First-principles data

r²SCAN run on Al2 O6 Pb1 Sn1 (No. 155) finished: theoretical smallest direct gap = 1.287 eV
r²SCAN run on Zr3Ge3N8 (R3), +1% biaxial strain in the (0001) plane (remark: doubtful) finished: hole mass (harmonic mean over directions) = 2.460 m_e
SevenNet-l3i5 (machine-learned potential) run on Mg1 O3 Si1 (No. 12), at 6 GPa finished: volume = 9.8 Å³ per atom [lab value: Mg1 O3 Si1 (Pbca) at ambient pressure: volume = 10.43 Å³/atom (diffraction)]
MACE-MPA-0+D3(BJ) (machine-learned potential) run on As4 Ga1 In2 Sc1 (No. 156) finished: lowest optical phonon at the zone centre (negative if imaginary) = 27.10 cm⁻¹
PET-OMat-S (machine-learned potential) run on Co1 Ge1 Mn1 (No. 194), -2% biaxial strain in the (0001) plane finished: energy relative to the unstrained cell = 11.81 meV/atom, mean in-plane stress, positive in tension = -7.987 GPa
PET-OMat-S+D3(BJ) (machine-learned potential) run on 3R-WS2, -1.5% biaxial strain in the (0001) plane finished: energy relative to the unstrained cell = 7.253 meV/atom, mean in-plane stress, positive in tension = -4.434 GPa
MACE-MPA-0 (machine-learned potential) run on B1 N4 Sc2 Y1 (No. 8), at 6 GPa finished: volume = 11.6 Å³ per atom
PBEsol run on Au1 O2 Sb1 (No. 166) finished: volume = 17.2 Å³ per atom
r²SCAN run on C1 Hf3 N2 (No. 182), +0.8% biaxial strain in the (0001) plane finished: density of states within about 0.4 eV of the Fermi level = 0.254 states/eV per atom, energy relative to the unstrained cell = 2.988 meV/atom, mean in-plane stress, positive in tension = 5.221 GPa
r²SCAN run on O6 Sc1 Ti1 Y2 (No. 87) finished: density of states at the Fermi level = 0.413 states/eV per atom, spin polarisation near the Fermi level = 86.41 %, largest spin moment on one atom = 0.468 μB
SevenNet-l3i5 (machine-learned potential) run on PbGe2SiO8 (Pmmm) (remark: without LO-TO splitting) finished: highest zone-center phonon frequency = 832 cm⁻¹
PBE run on Ga1 Li3 Sr1 Te4 (No. 215) finished: lowest optical phonon at the zone centre (negative if imaginary) = 45.34 cm⁻¹, birefringence (extraordinary less ordinary index) = 0.000
HSE06@PBE run on trigonal Ge2Sb2Te5, +2% uniaxial strain along [11-20] finished: theoretical band gap = 0.43 eV [lab value: unstrained Ge2Sb2Te5 (hexagonal, P-3m1): optical gap = 0.5 eV]
PET-MAD-S 1.6 (machine-learned potential) run on C1 Ge2 Pb3 (No. 8) finished: lowest optical phonon at the zone centre (negative if imaginary) = 30.71 cm⁻¹
r²SCAN run on Ga1 S1, freestanding sheet finished: mean electron effective mass = 0.51 electron masses
PBE+D3(BJ) run on Au1 Ba2 Cl8 Ga1 (No. 99) (remark: doubtful) finished: density of states within about 0.4 eV of the Fermi level = 0.127 states/eV per atom
r²SCAN run on O2 Pb1 Sn1 (No. 8) (remark: doubtful: it includes the strain energy of another functional's geometry) finished: formation energy = -1.23 eV per atom
r²SCAN run on Mg1 O1 (No. 225), +3% biaxial strain in the (111) plane, other dimensions held finished: energy relative to the unstrained cell = 21.34 meV/atom, mean in-plane stress, positive in tension = 11.51 GPa
HSE06@PBE run on Al1 Ga1 O3 (No. 161), +1% biaxial strain in the (0001) plane finished: theoretical band gap = 5.78 eV [lab value: Al1 Ga1 O3 (alloy, R-3c): band gap = 6.45 eV (film, XPS energy-loss onset)]
r²SCAN run on Cl1 F2 La2 Sb1 (No. 99), on the lattice of La2AsF2Cl finished: elastic constant C33 = 125.6 GPa, elastic constant C44 = 32.44 GPa
LDA run on Cl2 Mo1 P2 Ta1 (No. 187) finished: theoretical band gap = 0.00 eV
PBEsol run on Ca3 Sn2 Y3 (No. 47), on the lattice of Ca3La3Sn2 finished: density of states within about 0.2 eV of the Fermi level = 1.089 states/eV per atom
PET-OMat-S (machine-learned potential) run on Li8WO6 (R-3) finished: volume = 8.9 Å³ per atom
HSEsol run on Ga1 In1 S6 Sc2 (No. 146) finished: theoretical band gap = 2.45 eV